crystal & symmetry & case & experimental value & functional & volume [Å3/atom] \\
\hline
Cu3O & P-31m & at 6 GPa & - & r2SCAN meta-GGA & 10 \\
trigonal Sn₆STe₅ & P3̄m1 & at 4 GPa & - & DFT (PBEsol) & 28 \\
trigonal Ba₂Au & P3̄m1 & - & - & PET-OMat-S (machine-learned potential) & 53 \\
monoclinic Cu₂Te₂S & C2/m & -1.5% biaxial strain in the (001) plane & - & HSE06 hybrid DFT & 23 \\
CaIrAg & Imma & - & - & r2SCAN meta-GGA & 19 \\
hexagonal CaAlSbO & P6₃mc & - & - & SOGGA11 & 23 \\
cubic CaYAuAg & F4̄3m & - & - & DFT (PBEsol) & 23 \\
Mg2MoO5 & Cmcm & - & - & DFT (PBEsol) & 12 \\
orthorhombic MoNAs & Cmc2₁ & - & - & DFT-LDA & 12 \\
MgYIr2Ge2 & P-3m1 & - & - & r2SCAN meta-GGA & 18 \\
orthorhombic Ta₂VSi₂Ge & Cmmm & - & - & r2SCAN+D3(BJ) & 15 \\
beta-BeO & - & - & volume 6.97 Å³/atom (diffraction) & r2SCAN+D3(BJ) & 7 \\